Computed values

crystal, symmetry, system, theory, remark, result, measured
cubic AuNbSr₂O₆, "Fm3̄m, #225", -, GGA-PBE, -, crystallographic density Dx 6.620 g cm⁻³; average nearest-neighbour interatomic distance 2.181 Å; lattice parameter along the a axis 8.257 Å; average distance from the Au site to its 6 nearest neighbors 2.156 Å, -
orthorhombic LiC, "Immm, #71", "+2.4% biaxial strain in the (001) plane, other dimensions held", HSE06@PBE, -, calculated band gap 4.68 eV, -
PbSrPBr, -, "ultrathin sheet, on the lattice of SrPbPI", GGA-PBEsol, -, lowest optical phonon frequency at Γ (imaginary shown as negative) 57.60 cm⁻¹, -
orthorhombic NbBiSr₂O₆, "Pmm2, #25", -, SevenNet-l3i5 (machine-learned potential), -, formation enthalpy -2.33 eV per atom, -
orthorhombic ZnPbF₄, "Cmc2₁, #36", -, LDA, -, "calculated direct gap Eg,dir 4.696 eV", -
hexagonal RuNbB, "P6̄2m, #189", +1.5% uniaxial strain along [11-20], GGA-PBE, -, mean lateral strain ε_lat -0.477 %, -
rhombohedral ZnSiPAs, "R3m, #160", -3% biaxial strain in the (0001) plane, GGA-PBEsol, doubtful: it includes the strain energy of another functional's geometry, energy difference ΔE with respect to the unstrained lattice 1.941 meV per atom, -
hexagonal SiC, "P6₃/mmc, #194", +2% uniaxial strain along [11-20], GGA-PBE, -, mean atomic volume 8.6 Å^3/atom, unstrained SiC (R3m): volume = 10.36 Å³/atom (diffraction)
TiFe2C, Fm-3m, -, MACE-MPA-0 (machine-learned potential), -, formation enthalpy 0.41 eV per atom, -
hexagonal ordered InSe₀.₅S₀.₅, "P6̄m2, #187", -, r2SCAN+D4, -, electron effective mass m* 0.14 m₀, -
InAlP2, P3m1, on the lattice of InAlAs2, r²SCAN, -, B0 48 GPa, -
Be2BVO6, R3, -, PET-OMat-S (machine-learned potential), -, modulus of rigidity (Hill average) 38.04 GPa; Hill-averaged Young's modulus 92.46 GPa; C11 237.7 GPa; C12 55.99 GPa; C13 6.98 GPa; C33 42.34 GPa, -
In5GaSe6, -, "sheet, +1.5% biaxial strain in its plane", r²SCAN, doubtful, electron affinity (EA) 4.49 eV, -
Ti2PdZn, P4/mmm, -, GGA-PBEsol, -, formation enthalpy -0.36 eV per atom, -
rhombohedral TiBaO₃, -, at 10 GPa, GW (G0W0 from LDA), -, "calculated direct gap Eg,dir 3.837 eV", "TiBaO3 (P4mm) at ambient pressure: smallest direct gap = 3.05 eV (298 K, optical absorption)"
InP3O9, Cc, -0.5% biaxial strain in the (001) plane, GGA-PBE, -, energy difference ΔE with respect to the unstrained lattice 0.380 meV per atom; mean in-plane stress σ∥ (positive = tensile) -0.567 GPa, -
cubic FeTlCs₂F₆, "Fm3̄m, #225", +3.38% shear strain between [110] and [001], LDA, -, magnetic moment per atom 0.50 Bohr magnetons per atom, -
tetragonal ordered Ba₀.₈Ca₀.₂O, "I4/mmm, #139", -, MS2, doubtful: it includes the strain energy of another functional's geometry, formation enthalpy -2.64 eV per atom, -
YLuGaN3, P3m1, -, LDA, -, electron effective mass m* 0.31 m₀, -
rhombohedral MgPbSe₂, "R3̄m, #166", -, GGA-PBEsol, -, C33 96.78 GPa; C44 39.90 GPa; Poisson's ratio (Voigt–Reuss–Hill average) 0.279; isotropic aggregate VP 3.882 km/s; aggregate shear-wave velocity VS 2.149 km/s; Debye temperature derived from elastic moduli 246.0 K, -
CdHg4ZnSe6, Cm, -, GGA-PBEsol, -, mean atomic volume 27.5 Å^3/atom, -
InP, -, -, PET-OMAD-S (machine-learned potential), -, modulus of rigidity (Hill average) 31.61 GPa; Hill-averaged Young's modulus 81.32 GPa; C11 90.39 GPa; C12 49.95 GPa; C44 42.64 GPa, "shear modulus = 34 GPa, Young's modulus = 89 GPa, C11 = 102.2 GPa (single crystal, 298 K), C12 = 57.6 GPa (single crystal, 298 K), C44 = 45.6 GPa (zincblende, 300 K)"
trigonal MoNbCN, "P3m1, #156", -, GGA-PBEsol, -, formation enthalpy -0.56 eV per atom, -
Ag3Sb, Pmmn, +1% biaxial strain in the (010) plane, GGA-PBEsol, -, longest Sb–neighbour distance in the first coordination sphere 3.071 Å; strain component in the direction normal to (010) -1.073 %, -